## BaHfN2 in P4/nmm, Si substituting for N (6-fold site), 1 in 16
r2SCAN+D3(BJ) results
computed widest gap near the Fermi level: 0.447 eV
computed gap between filled and empty levels: 0.000 eV
experiment: undoped BaHfN2 (P4/nmm): band gap 2.17 eV (polycrystal, optical absorption edge)